Calculated properties

## ZrTiNbN3 (Imm2), -1.5% uniaxial strain along [100]
DFT-LDA results
mean density of states in a window of roughly ±0.2 eV centred on E<sub>F</sub>: 0.407 states/eV per atom

## PtNi3Ga4 (Cmmm)
LAK results
mean density of states in a window of roughly ±0.2 eV centred on E<sub>F</sub>: 0.395 states/eV per atom

## Ta<sub>2</sub>AsP (Imm2), under biaxial strain of +1% in the (001) plane, other dimensions fixed
GGA-PBE results
mean density of states in a window of roughly ±0.2 eV centred on E<sub>F</sub>: 0.145 states/eV per atom
E(ε) − E(0): 4.746 meV per atom
average in-plane normal stress (+ tensile, − compressive): 4.530 GPa

## Co2CTe (Pmn21)
revPBE results
mean density of states in a window of roughly ±0.2 eV centred on E<sub>F</sub>: 0.646 states/eV per atom

## Pt<sub>4</sub>AgZnIn<sub>2</sub> (P4/mmm)
DFT-LDA results
mean density of states in a window of roughly ±0.2 eV centred on E<sub>F</sub>: 0.227 states/eV per atom

## SrCoNO<sub>2</sub> (P4/mmm), uniaxial ε_[110] = +2.4%, ε<sub>⊥</sub> = 0
GGA-PBEsol results
mean density of states in a window of roughly ±0.2 eV centred on E<sub>F</sub>: 0.731 states/eV per atom
E(ε) − E(0): 4.649 meV per atom
uniaxial stress σ (positive in tension): 5.824 GPa

## NaGaSeTe (P6<sub>3</sub>mc)
PBE+D3(BJ) results
mean density of states in a window of roughly ±0.2 eV centred on E<sub>F</sub>: 0.856 states/eV per atom

## NiCu<sub>2</sub>Ag (P4/mmm), in the NiCu<sub>2</sub>Zn lattice
GGA-PBE results
mean density of states in a window of roughly ±0.2 eV centred on E<sub>F</sub>: 0.501 states/eV per atom
largest atomic spin magnetic moment: 0.000 Bohr magnetons
direction-averaged ω<sub>p</sub>: 6.202 eV
ħω_p,ab: 6.159 eV
ω<sub>p</sub> ∥ c: 6.287 eV
directionally averaged resistivity–mean free path product: 8.077 10⁻¹⁶ Ω m²

## hafnium nitride (HfN) (Fm-3m), in the NbN lattice
r²SCAN results
mean density of states in a window of roughly ±0.2 eV centred on E<sub>F</sub>: 0.272 states/eV per atom
Fermi velocity averaged over the Fermi surface: 11.84 10⁵ m/s

## NbSn<sub>2</sub>S<sub>5</sub>Se (P3m1)
r²SCAN+rVV10 results
mean density of states in a window of roughly ±0.2 eV centred on E<sub>F</sub>: 0.270 states/eV per atom

## Si<sub>5</sub>C<sub>4</sub>Ge (R3m), at a pressure of 2.5 GPa
GGA-PBEsol results
remark: doubtful: the cell's symmetry or starting geometry may have kept it from a lower structure
mean density of states in a window of roughly ±0.2 eV centred on E<sub>F</sub>: 0.222 states/eV per atom

## WReS<sub>4</sub> (P-6m2)
GGA-PBE results
mean density of states in a window of roughly ±0.2 eV centred on E<sub>F</sub>: 0.600 states/eV per atom

## NiPt (R-3m)
DFT-LDA results
mean density of states in a window of roughly ±0.2 eV centred on E<sub>F</sub>: 1.624 states/eV per atom
Fermi velocity averaged over the Fermi surface: 3.200 10⁵ m/s
spin polarization near E<sub>F</sub>: -55.22 %
largest atomic spin magnetic moment: 0.704 Bohr magnetons
measured: Ni0.5Pt0.5 (alloy, Fm-3m): ordered moment 0.28 μB (for Ni, magnetic diffuse neutron scattering)

## ReMoS3Se (P3m1)
DFT-LDA results
mean density of states in a window of roughly ±0.2 eV centred on E<sub>F</sub>: 0.384 states/eV per atom

## SrHg<sub>2</sub>SnO<sub>5</sub> (P3m1)
r²SCAN+D3(BJ) results
remark: doubtful
mean density of states in a window of roughly ±0.2 eV centred on E<sub>F</sub>: 0.047 states/eV per atom

## dinickel germanide (Ni<sub>2</sub>Ge) (P6<sub>3</sub>/mmc)
DFT-LDA results
mean density of states in a window of roughly ±0.2 eV centred on E<sub>F</sub>: 0.587 states/eV per atom